DFT results

Within PET-OMAD-S (machine-learned potential), rock-salt BaS (Fm-3m) (remark: without LO-TO splitting) is found to have a top zone-centre optical mode of 143 cm-1. In the lab, BaS (Fm-3m) shows a highest zone-centre phonon of 150 cm⁻¹ (infrared reflection TO mode).
beta-lithium aluminide (+3% [111] uniaxial strain, lateral dimensions fixed) was studied in r2SCAN, where its strain energy per atom equals 5.239 meV atom⁻¹ and its axial stress under uniaxial loading (tensile positive) equals 3.445 GPa.
aluminium (under biaxial strain of +0.8% in the (111) plane) was studied in PBEsol, where its basal-plane resistivity due to electron-phonon scattering at 300 K equals 2.398 uOhm cm, its c-axis ρe-ph at 300 K equals 2.488 uOhm cm, its total EPC strength λ equals 0.422 and its electron mean free path (EMFP) at 300 K equals 22.13 nm. In the lab, unstrained Al (Fm-3m) shows a resistivity of 2.65 μΩ cm (bulk metal), a resistivity of 2.6 μΩ cm (bulk) and an electron–phonon coupling constant of 0.39 (crystalline state).
Heusler AlCu2Zr (Fm-3m, #225) was studied in r2SCAN, where its lattice parameter a equals 6.204 Å, its mass density equals 6.825 g/cc and its average nearest-neighbour interatomic distance equals 2.686 Å. In experiments on AlCu2Zr (Fm-3m), a = 6.216 Å.
WVN (P4/nmm, #129) was studied in PET-MAD-S 1.6 (machine-learned potential) (remark: without LO-TO splitting), where its top zone-centre optical mode equals 554 cm-1.
GaBAs2 (R3m, #160) was studied in r2SCAN, where its atomic volume equals 18.1 Å³ per atom.
Within PET-OMAD-S (machine-learned potential), Pb3CaTe4 (Pm-3m, #221) is found to have an atomic volume of 33.0 Å³ per atom.
PdAuInSb (P3m1, #156) was studied in PW91, where its DOS near EF (about ±0.2 eV) equals 0.364 states/eV per atom and its average vF equals 8.243 10⁵ m/s.